Simulation summary

ordered TaTe0.25S1.75 [P3m1, no. 156]
functional: r2SCAN+rVV10
mean atomic volume: 21 Å^3/atom

Li2Ni2Mo3O12 [C2/c, no. 15]
functional: r2SCAN+U
B0: 60 GPa

thorium diphosphate [P-1, no. 2]
functional: DFT (r2SCAN)
rigidity modulus: 26 GPa
E: 60 GPa

Ti3Pt2B4 [P-3m1, no. 164]
functional: DFT (r2SCAN)
computed bandgap: 0.0 eV

BaMg2Bi2 [R-3m, no. 166]
functional: HSE06+D3
mean atomic volume: 33 Å^3/atom
expt.: BaMg2Bi2 (P-3m1): volume 33.63 Å³/atom (diffraction)

ZrAl2Si(101) [I4/mmm, no. 139]
functional: DFT (r2SCAN)
surface energy γ: 1.4 J m⁻²

silicon dioxide(310) [Im-3m, no. 229]
functional: DFT (r2SCAN)
surface energy γ: 0.9 J m⁻²
expt.: SiO2 (amorphous): mean surface energy 0.259 J/m² (296 K, surface in air, HF solution calorimetry)

K2NaInSb2 [Ibam, no. 72]
functional: DFT (r2SCAN)
magnetic moment: 0.0 Bohr magnetons per atom

La3Zn22 [I41/amd, no. 141]
functional: r2SCAN+rVV10
magnetic moment: 0.0 Bohr magnetons per atom

ZrNb5C6 [C2/m]
functional: DFT (r2SCAN)
mean atomic volume: 12 Å^3/atom

Y6RuTe2 [P-62m, no. 189]
functional: r2SCAN+rVV10
rigidity modulus: 28 GPa
E: 74 GPa

Bi2W3O12 [P63, no. 173]
functional: r2SCAN+U+rVV10
computed bandgap: 3.7 eV

CoZr7Br6 [R-3]
functional: DFT (r2SCAN)
heat of formation: -0.8 eV/atom

perovskite YGaO3 [Pnma, no. 62]
functional: DFT (r2SCAN)
average surface energy of the equilibrium crystal shape: 1.48 J m⁻²
Wulff area fraction of the main facet family: 50 %
flatness of the equilibrium crystal shape: 1.02
elongation of the Wulff shape: 1.05
particle sphericity from the Wulff construction: 0.94
formation energy of a 5 nm nanoparticle: -2.871 eV/atom

ZrTaOs2 [Fm-3m], (110) surface
functional: DFT (r2SCAN)
vacuum work function: 4.4 eV

Sc2HfO5 [Cmcm, no. 63]
functional: DFT (r2SCAN)
B0: 171 GPa

La4Bi2O9 [P1], F on O's site
functional: the study of a defect in HSE06 (with r2SCAN's lattice and size correction)
defect acceptor charge transition level (CTL) relative to EV from the HSE06 hybrid functional: 2.52 eV
HSE06 depth of the defect's deepest level from the nearer band edge: 1.12 eV
dopant donor level below the CBM (HSE06): 1.12 eV

Mg4Ti7N12 [C2]
functional: DFT (r2SCAN)
density ρ: 4.32 g/cm3
decomposition energy (negative if stable): 36 meV per atom
crystal binding energy relative to isolated atoms: 5.79 eV/atom

PbLa3Sb4Se4S8(001) [P1, no. 1]
functional: r2SCAN+rVV10
surface energy γ: 0.3 J m⁻²

BaNiO2 [Cmcm, no. 63], carriers: electrons
functional: hybrid DFT (HSE06)
effective mass m* of electrons along the axis of smallest mass from the HSE06 hybrid functional: 0.50 m₀
effective mass m* of electrons along the axis of largest mass from the HSE06 hybrid functional: 1.75 m₀
assured conduction-band density of states effective mass at the HSE06 level: 1.25 m₀
electron complexity factor (HSE06): 2.2
assured electron complexity factor (HSE06): 2.2
smallest HSE06-calculated vertical energy difference between the electron band and the next band near the CB edge: 0.26 eV

LiTiRhGe [F-43m, no. 216]
functional: DFT (r2SCAN)
B0: 154 GPa

Ta3Ru5B2 [P4/mbm, no. 127]
functional: DFT (r2SCAN)
B0: 305 GPa

Mo3N2 [P63/mmc, no. 194]
functional: DFT (r2SCAN)
magnetic moment: 0.0 Bohr magnetons per atom

NaTa11B4Bi2 [Pmm2, no. 25]
functional: DFT (r2SCAN)
density ρ: 13.86 g/cm3
decomposition energy (negative if stable): 73 meV per atom
crystal binding energy relative to isolated atoms: 6.94 eV/atom
total DOS at the Fermi energy: 0.42 per eV per atom